At the HSE06 hybrid DFT level, LiYF4 (yttrium lithium fluoride) in I4_1/a shows an isotropic shear modulus of 35.5 GPa, an isotropic Young's modulus of 93.5 GPa, an isotropic Poisson's ratio of 0.316, an elastic constant C11 of 125 GPa, an elastic constant C12 of 53.9 GPa and an elastic constant C13 of 61.5 GPa. In the lab, LiYF4 (I41/a) shows a shear modulus of 35 GPa (Voigt average of ultrasonic elastic constants), a Young's modulus of 75 GPa, a Poisson's ratio of 0.33 (laser rod material), a C11 of 121 GPa (single crystal), a C12 of 60.9 GPa (ultrasonic) and a C13 of 52.6 GPa (single crystal).
According to revTPSS, eulytite (bismuth orthosilicate) has an isotropic shear modulus of 53.0 GPa, an isotropic Young's modulus of 124 GPa, an isotropic Poisson's ratio of 0.169, an elastic constant C11 of 138 GPa, an elastic constant C12 of 24.5 GPa and an elastic constant C13 of 24.5 GPa.
At the PBE+D3 level, hauerite (manganese disulfide) shows an isotropic shear modulus of 111 GPa, an isotropic Young's modulus of 268 GPa, an isotropic Poisson's ratio of 0.208, an elastic constant C11 of 377 GPa, an elastic constant C12 of 40.8 GPa and an elastic constant C13 of 40.8 GPa.
At the HSE06 hybrid DFT level, filled skutterudite CeFe4P12 shows an isotropic shear modulus of 143 GPa, an isotropic Young's modulus of 332 GPa, an isotropic Poisson's ratio of 0.158, an elastic constant C11 of 368 GPa, an elastic constant C12 of 58.9 GPa and an elastic constant C13 of 58.9 GPa.
According to r2SCAN+D4, hcp thulium in P6_3/mmc has an isotropic shear modulus of 33.4 GPa, an isotropic Young's modulus of 80.7 GPa, an isotropic Poisson's ratio of 0.208, an elastic constant C11 of 94.5 GPa, an elastic constant C12 of 32.6 GPa and an elastic constant C13 of 17.9 GPa. Experimentally, Tm (P63/mmc) has a shear modulus of 30.4 GPa, a Young's modulus of 74 GPa (CRC handbook value), a Poisson's ratio of 0.213 (polycrystal, 295 K), a C11 of 92.5 GPa (ultrasonic velocities at room temperature) and a C12 of 33.5 GPa (ultrasonic velocities at room temperature).
According to optB86b-vdW, hübnerite (manganese(II) tungstate) has an isotropic shear modulus of 58.5 GPa, an isotropic Young's modulus of 153 GPa, an isotropic Poisson's ratio of 0.306, an elastic constant C11 of 189 GPa, an elastic constant C12 of 87.7 GPa and an elastic constant C13 of 102 GPa.
At the LAK level, BaMgF4 (barium magnesium fluoride) in Cmc2_1 shows an isotropic shear modulus of 35.5 GPa, an isotropic Young's modulus of 89.4 GPa, an isotropic Poisson's ratio of 0.260, an elastic constant C11 of 143 GPa, an elastic constant C12 of 35.3 GPa and an elastic constant C13 of 68.7 GPa. As measured, it has a shear modulus of 33.18 GPa (orthorhombic, 293 K, Hill average of measured single-crystal constants, ultrasonic pulse) and a Poisson's ratio of 0.269 (orthorhombic, 293 K, Hill average of measured single-crystal constants, ultrasonic pulse).
At the r2SCANh level, B2 TiCo in Pm-3m shows an isotropic shear modulus of 106 GPa, an isotropic Young's modulus of 259 GPa, an isotropic Poisson's ratio of 0.223, an elastic constant C11 of 286 GPa, an elastic constant C12 of 91.1 GPa and an elastic constant C13 of 91.1 GPa. In the lab, TiCo (Pm-3m) shows a shear modulus of 54 GPa, a Young's modulus of 143 GPa, a C11 of 203 GPa (rectangular parallelepiped resonance) and a C12 of 129 GPa (rectangular parallelepiped resonance).
According to HSE06 hybrid DFT, monticellite (CaMgSiO4) in Pnma has an isotropic shear modulus of 58.8 GPa, an isotropic Young's modulus of 149 GPa, an isotropic Poisson's ratio of 0.269, an elastic constant C11 of 156 GPa, an elastic constant C12 of 76.4 GPa and an elastic constant C13 of 59.0 GPa. Experiment gives CaMgSiO4 (Pnma) a shear modulus of 55.2 GPa (monticellite (olivine), single crystal, 298 K, isotropic average).
At the vdW-DF2 level, α-aluminum oxide in R-3c shows an isotropic shear modulus of 138 GPa, an isotropic Young's modulus of 343 GPa, an isotropic Poisson's ratio of 0.239, an elastic constant C11 of 435 GPa, an elastic constant C12 of 141 GPa and an elastic constant C13 of 94.8 GPa. As measured, Al2O3 (R-3c) has a shear modulus of 152 GPa (α (corundum), ceramic, 99.5% alumina, 3.87 g/cm3), a Young's modulus of 386 GPa (ceramic, sintered), a Poisson's ratio of 0.22 (ceramic, sintered), a C11 of 497.35 GPa (trigonal, single crystal, 300 K), a C12 of 162 GPa (corundum, 298 K) and a C13 of 114 GPa (sapphire, single crystal).
According to BEEF-vdW, chalcopyrite zinc tin arsenide in I-42d has an isotropic shear modulus of 29.5 GPa, an isotropic Young's modulus of 73.9 GPa, an isotropic Poisson's ratio of 0.251, an elastic constant C11 of 75.3 GPa, an elastic constant C12 of 36.4 GPa and an elastic constant C13 of 36.2 GPa. As measured, it has a Young's modulus of 98 GPa.
At the AM05 level, Na3Li(SO4)2·6H2O in R3c shows an isotropic shear modulus of 14.9 GPa, an isotropic Young's modulus of 37.8 GPa, an isotropic Poisson's ratio of 0.271, an elastic constant C11 of 50.1 GPa, an elastic constant C12 of 18.8 GPa and an elastic constant C13 of 15.5 GPa.
At the r2SCANh level, thiospinel zinc thiochromite shows an isotropic shear modulus of 48.7 GPa, an isotropic Young's modulus of 125 GPa, an isotropic Poisson's ratio of 0.287, an elastic constant C11 of 148 GPa, an elastic constant C12 of 73.3 GPa and an elastic constant C13 of 73.3 GPa.
At the r2SCAN0 level, half-Heusler HfCoSb in F-43m shows an isotropic shear modulus of 102 GPa, an isotropic Young's modulus of 253 GPa, an isotropic Poisson's ratio of 0.246, an elastic constant C11 of 331 GPa, an elastic constant C12 of 83.3 GPa and an elastic constant C13 of 83.3 GPa. Experiment gives it a Young's modulus of 192 GPa (half-Heusler, polycrystal, spark plasma sintered, PEM).
At the r2SCAN meta-GGA level, hafnium tin carbide MAX phase shows an isotropic shear modulus of 93.5 GPa, an isotropic Young's modulus of 232 GPa, an isotropic Poisson's ratio of 0.238, an elastic constant C11 of 259 GPa, an elastic constant C12 of 66.2 GPa and an elastic constant C13 of 104 GPa. In experiments on it, the Young's modulus is 237 GPa.
According to AM05, MnSiO3 (manganese metasilicate) in P2_1/c has an isotropic shear modulus of 33.1 GPa, an isotropic Young's modulus of 83.8 GPa, an isotropic Poisson's ratio of 0.266, an elastic constant C11 of 80.3 GPa, an elastic constant C12 of 24.8 GPa and an elastic constant C13 of 54.6 GPa.
At the PBE0 level, hcp yttrium shows an isotropic shear modulus of 33.3 GPa, an isotropic Young's modulus of 79.7 GPa, an isotropic Poisson's ratio of 0.197, an elastic constant C11 of 89.3 GPa, an elastic constant C12 of 30.6 GPa and an elastic constant C13 of 13.0 GPa. As measured, it has a shear modulus of 25.8 GPa (hcp), a Young's modulus of 66.3 GPa (derived from other measured elastic data), a Poisson's ratio of 0.243 (polycrystal, 295 K), a C11 of 77.9 GPa (hcp, single crystal, 300 K), a C12 of 29.2 GPa (295 K, measured values compiled by Hearmon) and a C13 of 21 GPa (hcp, single crystal, 350 K).
At the HSE06 hybrid DFT level, BaMn2P2 in I4/mmm shows an isotropic shear modulus of 32.3 GPa, an isotropic Young's modulus of 80.4 GPa, an isotropic Poisson's ratio of 0.244, an elastic constant C11 of 124 GPa, an elastic constant C12 of 13.3 GPa and an elastic constant C13 of 28.1 GPa.
According to PBE0, fluorite calcium fluoride has an isotropic shear modulus of 42.1 GPa, an isotropic Young's modulus of 108 GPa, an isotropic Poisson's ratio of 0.285, an elastic constant C11 of 165 GPa, an elastic constant C12 of 43.2 GPa and an elastic constant C13 of 43.2 GPa. When it is measured, the shear modulus is 42.8 GPa (295.5 K, Hill average of single-crystal constants), the Young's modulus is 111 GPa (polycrystal), the Poisson's ratio is 0.29 (cubic, polycrystal, 293 K), the C11 is 164 GPa (single crystal, 300 K) and the C12 is 44.62 GPa (single crystal, 295.5 K).
According to HSE06 hybrid DFT, AlTi4N3 MAX phase has an isotropic shear modulus of 169 GPa, an isotropic Young's modulus of 405 GPa, an isotropic Poisson's ratio of 0.197, an elastic constant C11 of 455 GPa, an elastic constant C12 of 118 GPa and an elastic constant C13 of 113 GPa. As measured, it has a shear modulus of 127 GPa (polycrystal, under 1 vol% TiN), a Young's modulus of 310 GPa (polycrystal, less than 1 vol% TiN) and a Poisson's ratio of 0.22 (polycrystal, 295 K, ultrasonic pulse-echo).
According to r2SCANh, hcp lutetium has an isotropic shear modulus of 40.1 GPa, an isotropic Young's modulus of 94.8 GPa, an isotropic Poisson's ratio of 0.183, an elastic constant C11 of 104 GPa, an elastic constant C12 of 34.4 GPa and an elastic constant C13 of 12.8 GPa. When it is measured, the shear modulus is 27.2 GPa (hcp, 300 K), the Young's modulus is 68.4 GPa (hcp), the Poisson's ratio is 0.261 (298 K), the C11 is 86.2 GPa (single crystal), the C12 is 32 GPa (hcp, single crystal, 300 K) and the C13 is 28 GPa (single crystal, ultrasonic).
According to HSE06 hybrid DFT, calcite-type manganese(II) carbonate has an isotropic shear modulus of 46.3 GPa, an isotropic Young's modulus of 121 GPa, an isotropic Poisson's ratio of 0.311, an elastic constant C11 of 211 GPa, an elastic constant C12 of 89.7 GPa and an elastic constant C13 of 70.0 GPa. Measurements on MnCO3 (R-3c) find a C11 of 224 GPa (Brillouin scattering), a C12 of 93 GPa (Brillouin scattering) and a C13 of 76 GPa (Brillouin scattering).
At the LAK level, rock-salt BaS in Fm-3m shows an isotropic shear modulus of 26.7 GPa, an isotropic Young's modulus of 67.0 GPa, an isotropic Poisson's ratio of 0.256, an elastic constant C11 of 99.4 GPa, an elastic constant C12 of 19.0 GPa and an elastic constant C13 of 19.0 GPa.
At the AM05 level, Ca2N (dicalcium nitride) in R-3m shows an isotropic shear modulus of 15.6 GPa, an isotropic Young's modulus of 40.9 GPa, an isotropic Poisson's ratio of 0.310, an elastic constant C11 of 104 GPa, an elastic constant C12 of 28.9 GPa and an elastic constant C13 of 5.7 GPa.